Computed values

HSE06 run on K2NaZrOF5 in I4mm finished: mean atomic volume = 16.2 Å³ per atom
SG4 run on Ni2AuCuSn4 in P-3m1 finished: mean atomic volume = 18.3 Å³ per atom
PBEsol run on PdAu in Imma finished: energy per atom referenced to the R-3m atomic arrangement = -8.733 meV/atom
PBEsol run on MgMnSi in P4/nmm finished: formation energy from the elements = -0.26 eV/atom
LDA run on MnFeCoNi in I-4m2, at 12 GPa (remark: doubtful) finished: MAE per atom (> 0 for easy axis) = 0.027 meV/atom, E_MCA/V (easy axis positive) = 0.453 MJ/m³, orbital moment of the most magnetic element = 0.034 μ_B
PBEsol run on CrBiS2 in R-3m finished: mean atomic volume = 21.0 Å³ per atom
PBEsol run on Sc3PtAu2 in P4/mmm finished: formation energy from the elements = -0.95 eV/atom
HISS+SOC run on AgAl in P213 finished: mean atomic volume = 16.8 Å³ per atom [measured: AgAl (R-3m): volume = 17.18 Å³/atom (diffraction)]
PBEsol run on MgZn2O3 in P3m1, +1.2% uniaxial strain along [11-20] (remark: without LO-TO splitting) finished: top zone-centre optical mode = 605 cm-1
HSE06 run on Ti5ZnTl2 in I4/mmm (remark: doubtful: it includes the strain energy of another functional's geometry) finished: formation energy from the elements = 0.04 eV/atom
QSGW run on CrAlF6 in R-3 finished: calculated band-gap energy = 10.67 eV
r²SCAN run on Ba2NdRuO6 in Fm-3m (remark: doubtful: the cell isn't fully relaxed) finished: density of electronic states g(E) within roughly 0.2 eV on either side of the Fermi level = 0.759 states/eV per atom, near-E_F spin polarization = 64.23 %, maximum spin magnetic moment on a single atom = 2.601 μ_B [measured: Ba2NdRuO6 (P21/c): ordered moment = 2.3 μB (powder, for Nd, 7 K, neutron diffraction)]
LDA run on ScTe2 in Immm, +1.5% uniaxial strain along [010] finished: density of electronic states g(E) within roughly 0.2 eV on either side of the Fermi level = 0.355 states/eV per atom
PBEsol run on Mo4VN4 in I4/m finished: formation energy from the elements = -0.54 eV/atom
MACE-MPA-0 (machine-learned potential) run on Ni2PtMn in Pmmm finished: θ_D from the mean sound velocity = 371.7 K
r²SCAN run on TiTaO4 in Cmc2_1 finished: formation energy from the elements = -3.00 eV/atom